{"compound": "Zr₃RuFe₂", "space_group": "P4/mmm", "system": "neutral zirconium monovacancy (V_Zr) (14-fold site), 24-atom host supercell", "method": "HSE06", "density of states within about 0.4 eV of the Fermi level [states/eV per atom]": 0.456, "spin polarisation near the Fermi level [%]": -4.18, "net spin moment of the cell [μB]": 12.76, "largest spin moment on one atom [μB]": 2.548}
{"compound": "Sr₂PdAg", "space_group": "P4/mmm", "system": "lanthanum at the strontium position (La_Sr), 1 of 16 replaced", "method": "HSE06", "density of states within about 0.4 eV of the Fermi level [states/eV per atom]": 0.463}
{"compound": "Ta₂O₅", "space_group": "C2/m", "method": "HSE06", "volume [Å³/atom]": 18.0, "measured": "Ta2O5 (Pmmm): volume 12.73 Å³/atom (diffraction)"}
{"compound": "NbCrGaC", "space_group": "P6₃mc", "system": "selenium at the carbon position (Se_C), 1 of 8 replaced", "method": "r2SCAN", "lattice constant a [Å]": 3.096, "lattice constant c [Å]": 12.74, "mean distance from the doped site to its 6 nearest neighbours [Å]": 2.418, "change in volume per atom [%]": 3.738}
{"compound": "Mo₃Al₈", "space_group": "C2/m", "system": "rhenium at the molybdenum position (Re_Mo) (12-fold site), 1 of 9 replaced", "method": "r²SCAN+SOC", "density of states within about 0.4 eV of the Fermi level [states/eV per atom]": 0.217}
{"compound": "ordered Ba₁.₅Sr₀.₅SnO₄", "space_group": "Cm", "method": "MGGAC", "calculated band gap [eV]": 4.00}
{"compound": "Ta₃Au", "space_group": "P4/mmm", "system": "neutral tantalum-on-gold antisite defect (Ta_Au), 32-atom host supercell", "method": "r2SCAN", "density of states within about 0.4 eV of the Fermi level [states/eV per atom]": 0.830}
{"compound": "TiNi₂Ga", "space_group": "P4/mmm", "system": "(110) slab, d_slab = 8.5 Å", "method": "HSE06", "work function [eV]": 4.29}
{"compound": "BaLaFeO₄", "space_group": "I4mm", "method": "r2SCAN", "density of states within about 0.2 eV of the Fermi level [states/eV per atom]": 0.167, "spin polarisation near the Fermi level [%]": -65.40, "largest spin moment on one atom [μB]": 3.812}
{"compound": "scheelite-type CaMoO4", "space_group": "I41/a", "system": "(001) surface, 5.7 Å film", "method": "HSE06@PBE", "ionization potential [eV]": 8.52}
{"compound": "Mo₆Cr₇", "space_group": "R3̄m", "method": "LDA", "remark": "doubtful: it includes the strain energy of another functional's geometry", "formation energy [eV/atom]": 0.10}
{"compound": "MgAgF₄", "space_group": "P2₁/c", "method": "r2SCAN", "lattice constant a [Å]": 5.490, "lattice constant b [Å]": 4.935, "lattice constant c [Å]": 5.518}